Computed values

- Ta2NbCrN4 (P3m1), +2.4% biaxial strain in the (0001) plane: PET-MAD-S 1.6 (machine-learned potential) atomic volume 12 A^3/atom
- hexagonal TaWCo₆ (P6̄m2): LDA D(E) averaged from about 0.2 eV below to about 0.2 eV above E_F 0.950 states/eV per atom
- tetragonal Ta₂Cu (P4/mmm): PBE formation energy 0.7 eV per atom
- monoclinic CoCl₂ (cobalt chloride) (C2/m): optB86b-vdW calculated E_gap 0.2 eV; vs measured: CoCl2 (R-3m): optical gap 3.35 eV (single crystal, charge-transfer absorption edge)
- trigonal Ge₂Si (P3m1): HSE06 calculated E_gap 0.6 eV
- trigonal Ge₂Y₂Te₅ (P3̄m1): rVV10 calculated minimum direct band gap 0.909 eV
- tetragonal Li₂SrGa₂ (I4/mmm): PET-OMat-S (machine-learned potential) lowest zone-centre optic mode frequency (negative when imaginary) 56.47 cm⁻¹
- orthorhombic ZrMoP₂ (Imm2), [001] axis strained by +1.5%, remaining dimensions unchanged: PBE+rVV10L D(E) averaged from about 0.2 eV below to about 0.2 eV above E_F 0.295 states/eV per atom, total energy per atom referenced to zero strain 2.739 meV per atom, σ_uniaxial (tensile > 0) 3.635 GPa
- orthorhombic Y₂GaPb₂As (Amm2): PBE formation energy -0.5 eV per atom
- Co3NiSi8 (R-3m): LAK (remark: doubtful: it includes the strain energy of another functional's geometry) formation energy -0.2 eV per atom
- trigonal ordered GaSe₀.₂₅S₀.₇₅ (P3m1): HSE06@PBE calculated E_gap 2.1 eV
- cubic ordered Mn₃Al₀.₅Ga₀.₅C (Fm3̄m), magnetic ordering: ferromagnetic: PBE a-axis length 7.623 Å, theoretical density 6.753 g/cc, average nearest-neighbor distance 2.064 Å